DFT results

- AlInPSb in Pmm2, #25, +1.5% biaxial strain in the (010) plane: PBE+D3(BJ) calculated bandgap energy 0.29 eV
- TiWRuAl2 in I4mm, +2% uniaxial strain along [100]: LAK density of states N(E) averaged over approximately E_F ± 0.2 eV 0.655 states/eV per atom
- Sr2TiNbO6 in P4/mmm: MACE-MPA-0 (machine-learned potential) c44 76.35 GPa, Poisson's ratio (Hill) 0.278, longitudinal wave speed c_L in a polycrystal 7.461 km/s, transverse sound velocity v_t of the polycrystalline aggregate 4.138 km/s, θ_D^el 583.8 K
- Cr3Mo in Cmmm, #65, +2% uniaxial strain along [010]: PBEsol mean atomic volume 12.4 Å^3/atom
- TiZrNi2O6 in R3, #146: SevenNet-l3i5 (machine-learned potential) softest optical mode frequency at q = 0 (negative if unstable) 157.8 cm⁻¹
- ordered Si0.5Ge0.5 in C2/c, #15: MS2 (remark: doubtful) electron effective mass 0.27 m_e
- In2AsP in P-4m2, +2% uniaxial strain along [001], other dimensions held: PBE strain energy 2.725 meV per atom, uniaxial stress (+ tensile, − compressive) 1.538 GPa
- InS in C2/m, #12, -0.5% biaxial strain in the (001) plane: rev-vdW-DF2 electron effective mass 0.28 m_e [observed: unstrained InS (orthorhombic, Pnnm): electron mass = 0.4 m_e]
- AlCu in Pm-3m: r2SCAN mean atomic volume 12.9 Å^3/atom [observed: AlCu (C2/m): volume = 14.03 Å³/atom (diffraction)]
- CoRuSi4 in P4/mmm, #123: PBEsol softest optical mode frequency at q = 0 (negative if unstable) 144.1 cm⁻¹
- BiSb3Se4Te2, 2D sheet, -0.8% biaxial strain in its plane: HSE06@PBE calculated bandgap energy 1.33 eV
- YLa in P-6m2, #187, at 2 GPa: LDA (remark: without LO-TO splitting) ω_max(Γ) 114 cm⁻¹